First-principles data

compound, symmetry, method, mean atomic volume [Å³ per atom], experimental value
orthorhombic In, #64, WC, 29, In (I4/mmm): volume 26.14 Å³/atom (diffraction)
tetragonal TiPbO3, -, GGA-PBEsol, 13, "volume 12.66 Å³/atom (90 K, diffraction)"
hexagonal HfB2, -, vdW-DF-cx, 10, volume 9.90 Å³/atom (diffraction)
hexagonal NiCu3, #187, GGA-PBEsol, 11, -